{"formula": "Sb2SeTe2", "sg": "Pnma, orthorhombic", "xc": "LDA", "calculated widest band gap in the vicinity of the Fermi level [eV]": 0.200, "calculated E_LUMO − E_HOMO [eV]": 0.200, "expt.": "Sb2SeTe2 (R-3m): band gap 0.34 eV (296 K, optical transmission)"}
{"formula": "CdZnI4", "sg": "P-4m2, tetragonal", "case": "neutral vacant Zn site, supercell of 24 atoms", "xc": "DD-PBE0", "remark": "doubtful", "calculated widest band gap in the vicinity of the Fermi level [eV]": 2.089}
{"formula": "HC2N3", "sg": "Cmc21", "case": "neutral H vacancy, 48-atom cell", "xc": "HSE", "calculated widest band gap in the vicinity of the Fermi level [eV]": 3.610, "calculated E_LUMO − E_HOMO [eV]": 2.318, "total spin magnetic moment of the cell [μ_B]": 1, "maximum atom-resolved spin moment [μ_B]": 0.510}
{"formula": "Sr2CdAs2", "sg": "Cmc2_1, orthorhombic", "case": "neutral vacant Cd site, supercell of 30 atoms", "xc": "HSE", "calculated widest band gap in the vicinity of the Fermi level [eV]": 1.246, "calculated E_LUMO − E_HOMO [eV]": 0.000}
{"formula": "PtGeS2Se", "sg": "C2/m, monoclinic", "xc": "LDA", "calculated widest band gap in the vicinity of the Fermi level [eV]": 0.756, "calculated E_LUMO − E_HOMO [eV]": 0.756}
{"formula": "Ga11GeSe6S6", "sg": "P31m, trigonal", "case": "closely spaced impurity pair", "xc": "r2SCAN+rVV10", "calculated widest band gap in the vicinity of the Fermi level [eV]": 0.842, "calculated E_LUMO − E_HOMO [eV]": 0.842}
{"formula": "Cs4HClBr2", "sg": "P2/m", "case": "Te substituting for Cl, 1 in 4", "xc": "HSE", "calculated widest band gap in the vicinity of the Fermi level [eV]": 3.221, "calculated E_LUMO − E_HOMO [eV]": 0.852, "total spin magnetic moment of the cell [μ_B]": 1, "maximum atom-resolved spin moment [μ_B]": 0.802}
{"formula": "8H-zinc sulfide", "xc": "HSE", "calculated widest band gap in the vicinity of the Fermi level [eV]": 3.296, "calculated E_LUMO − E_HOMO [eV]": 3.296, "expt.": "band gap 3.83 eV (8H)"}
{"formula": "KCdCO3F", "sg": "P-6c2, hexagonal", "xc": "HSE", "calculated widest band gap in the vicinity of the Fermi level [eV]": 4.923, "calculated E_LUMO − E_HOMO [eV]": 4.923, "expt.": "KCdCO3F (P-6m2): optical gap 5.11 eV (powder, diffuse reflectance)"}
{"formula": "Sn2TiO4", "sg": "P42/mbc", "case": "Ge substituting for Sn, 1 in 8", "xc": "HSE", "calculated widest band gap in the vicinity of the Fermi level [eV]": 1.933, "calculated E_LUMO − E_HOMO [eV]": 1.933, "expt.": "Sn2TiO4 (P42/mbc): optical gap 1.5 eV (roughly, the onset of the photovoltage, at an unstated temperature, by surface photovoltage spectroscopy, on a powder)"}
{"formula": "GaAl2BAs4", "sg": "Pmm2, orthorhombic", "xc": "GGA-PBEsol", "calculated widest band gap in the vicinity of the Fermi level [eV]": 0.595, "calculated E_LUMO − E_HOMO [eV]": 0.595}
{"formula": "KGaH", "sg": "C2/m, monoclinic", "case": "Cs dopant on a K site, 1 in every 24 substituted", "xc": "HSE", "remark": "doubtful", "calculated widest band gap in the vicinity of the Fermi level [eV]": 0.260, "calculated E_LUMO − E_HOMO [eV]": 0.260}
{"formula": "Na2TlBiI6", "sg": "R3, rhombohedral", "case": "neutral vacant I site (site 1 of 2), supercell of 30 atoms", "xc": "DD-r2SCANH", "calculated widest band gap in the vicinity of the Fermi level [eV]": 2.369, "calculated E_LUMO − E_HOMO [eV]": 2.369, "total spin magnetic moment of the cell [μ_B]": 1, "maximum atom-resolved spin moment [μ_B]": 0.416}
{"formula": "RuSi4P4", "sg": "P1, triclinic", "case": "Pb dopant on a P site (site 2 of 4), 1 in every 16 substituted", "xc": "r2SCAN+rVV10", "calculated widest band gap in the vicinity of the Fermi level [eV]": 0.861, "calculated E_LUMO − E_HOMO [eV]": 0.079, "expt.": "undoped RuSi4P4 (P1): optical gap 1.9 eV (at an unstated temperature, by diffuse reflectance)"}
{"formula": "BiVO4 (bismuth vanadate)", "sg": "Pnna, orthorhombic", "xc": "DD-r2SCANH", "calculated widest band gap in the vicinity of the Fermi level [eV]": 3.634, "calculated E_LUMO − E_HOMO [eV]": 3.634}
{"formula": "gahnite (zinc aluminate)", "case": "Ag dopant on an Al site, 6.25% Ag doping", "xc": "DSH", "remark": "doubtful", "calculated widest band gap in the vicinity of the Fermi level [eV]": 4.625}